With DFT (PBEsol), we obtain for AuBaCaP (space group F-43m, #216) (remark: without LO-TO splitting) a highest-frequency Γ mode without LO–TO splitting of 158 cm^-1.
Calculations on GeNaSb (space group P6$_3$mc, #186) with PET-OMat-S (machine-learned potential) yield an elastic modulus C$_{44}$ of 9.53 GPa, a ν$_H$ of 0.269, an aggregate compressional wave velocity V$_P$ of 3.369 km/s, an isotropic aggregate V$_S$ of 1.895 km/s and a θ$_D$ from the mean sound velocity of 205.3 K.
Calculations on K2ZrTaO6 (space group Fm-3m) with DFT (PBEsol) yield a ν$_H$ of 0.263, an aggregate compressional wave velocity V$_P$ of 7.306 km/s, an isotropic aggregate V$_S$ of 4.145 km/s and a θ$_D$ from the mean sound velocity of 575.5 K.
With DFT (LDA), we obtain for ordered W$_{0.5}$Mo$_{0.5}$Pd$_2$ (space group P4/mmm, #123) a calculated band gap of 0.00 eV.
With DFT (PBEsol), we obtain for HfOZr (space group P3m1, #156) a volume per atom of 15.4 Å³/atom.
Calculations on Ru$_2$SiW (space group P4/mmm, #123) with hybrid DFT (HSE06) yield a calculated band gap of 0.00 eV.
Experiment gives CSi (R3m) a volume of 10.35 Å³/atom (diffraction). With PBEsol+D3, we obtain for CSi (space group Cmmm, #65) a volume per atom of 14.5 Å³/atom.
Calculations on Ca2SbH (space group P4/nmm) with TASK yield a CBM effective mass of 0.50 m₀.
Calculations on Mn2OsSn (space group F-43m) with hybrid DFT (HSE06) yield a mean density of states in a window of roughly ±0.2 eV centred on E$_F$ of 0.240 states/eV per atom, a near-E$_F$ spin polarization of 54.24 %, an isotropic shear modulus μ (Hill approximation) of 42.20 GPa, an aggregate Young's modulus Y (VRH) of 115.5 GPa, an elastic modulus C$_{11}$ of 156.1 GPa and an elastic modulus C$_{12}$ of 142.2 GPa.
Calculations on BaGaSrZn (space group R3m, #160) with r2SCAN+D3(BJ) yield a mean density of states in a window of roughly ±0.2 eV centred on E$_F$ of 0.980 states/eV per atom and a ⟨v$_F$⟩ of 2.505 10⁵ m/s.
Calculations on ordered ZnS$_{0.4}$Se$_{0.2}$Te$_{0.4}$ (space group Cm, #8) (-2% biaxial strain in the (001) plane) with DFT (r2SCAN) (remark: without LO-TO splitting) yield a highest-frequency Γ mode without LO–TO splitting of 311 cm^-1.
When Cu3Sn (Cmcm) is measured, the volume is 14.28 Å³/atom (293 K, diffraction). Calculations on Cu3Sn (space group P63/mmc) with r2SCAN+SOC yield a volume per atom of 14.1 Å³/atom.
With DFT (r2SCAN), we obtain for Ge$_7$PbSn$_4$ (space group P3m1, #156) a lowest zone-centre optic mode frequency (negative when imaginary) of 26.23 cm^-1.
Calculations on Al$_2$AsIn$_3$N$_4$ (space group R3m, #160) (-3% biaxial strain in the (10-10) plane, other dimensions held) with DFT (r2SCAN) yield a lowest zone-centre optic mode frequency (negative when imaginary) of 38.37 cm^-1.
With DFT (LDA), we obtain for CHf$_2$Zn (space group P6$_3$/mmc, #194) a mean density of states in a window of roughly ±0.2 eV centred on E$_F$ of 0.643 states/eV per atom.
In the lab, In0.5Al0.5N (alloy, wurtzite, P63mc) shows an optical gap of 2.56 eV (film, sputtered on sapphire, degenerate n-type 10^20-10^21 cm-3, Burstein-Moss shifted). Calculations on ordered In$_{0.5}$Al$_{0.5}$N (space group Pmm2, #25) with DFT (r2SCAN) yield a calculated band gap of 1.31 eV.
Calculations on L12 NiPt$_3$ (space group Pm-3m, #221) with DFT (r2SCAN) yield a volume per atom of 14.3 Å³/atom.
Calculations on Ge$_3$SeTe$_2$ (space group P3m1, #156) (-1.2% biaxial strain in the (0001) plane) with DFT (r2SCAN) yield an E$_{strain}$ of 2.224 meV per atom and an average in-plane stress (σ$_{xx}$ + σ$_{yy}$)/2 (tensile > 0) of -1.117 GPa.
Calculations on CuMoO4-III (space group P-1) with DFT (r2SCAN) (remark: not the ground state) yield a largest local spin magnetic moment μ$_{spin}$ of 0.686 Bohr magnetons.
As measured, CrGa (R-3m) has a volume of 13.78 Å³/atom (diffraction). With DFT (PBEsol), we obtain for CrGa (space group Cmcm) a volume per atom of 12.8 Å³/atom.
Calculations on BLi$_2$N$_2$Na (space group I4/mmm, #139) with DFT (PBEsol) yield a mean electronic dielectric constant ε$_∞$ of 3.465, a long-wavelength refractive index n$_∞$ averaged over polarisation directions of 1.861 and a birefringence (n$_e$ − n$_o$) of 0.251.
With hybrid DFT (HSE06), we obtain for Ir$_3$Mo (space group P6$_3$/mmc, #194) (+1.5% biaxial strain in the (0001) plane) a calculated band gap of 0.00 eV.
Calculations on TiAg5 (space group P4/mmm) with vdW-DF2 yield a calculated band gap of 0.00 eV.
With rSCAN, we obtain for CGaMn$_2$ (space group P6$_3$/mmc, #194) (on the lattice of Mo2GaC) a net spin moment of 1.37 μB per atom.
With OFR2, we obtain for La$_3$MgY$_2$ (space group P4/mmm, #123) a mean density of states in a window of roughly ±0.2 eV centred on E$_F$ of 1.470 states/eV per atom.
Calculations on HgKTeTl (space group F-43m, #216) with DFT (PBEsol) yield a lowest zone-centre optic mode frequency (negative when imaginary) of 38.80 cm^-1 and a birefringence (n$_e$ − n$_o$) of 0.000.
With DFT (r2SCAN), we obtain for ZnRh2Ga (space group Fm-3m) a lowest zone-centre optic mode frequency (negative when imaginary) of 190.7 cm^-1.
With DFT (PBEsol), we obtain for N$_4$RuTa$_3$ (space group P-3m1, #164) (on the lattice of Mo3RuN4) a bulk resistivity at room temperature of 48.4 μΩ·cm.
With DFT (PBEsol), we obtain for CuNScY$_2$ (space group P4/mmm, #123) a lowest zone-centre optic mode frequency (negative when imaginary) of 76.86 cm^-1.
Calculations on Ag$_3$Cl$_4$Cu (space group I-42m, #121) with GFN1-xTB (tight binding) yield a CBM effective mass of 0.81 m₀.
Calculations on SZr$_2$ (space group P6$_3$/mmc, #194) with hybrid DFT (HSE06) yield a volume per atom of 20.1 Å³/atom.
With DFT (LDA), we obtain for Ba3MoSe6 (space group C2/m) (remark: doubtful: it includes the strain energy of another functional's geometry) a ΔH$_f$ of -1.16 eV per atom.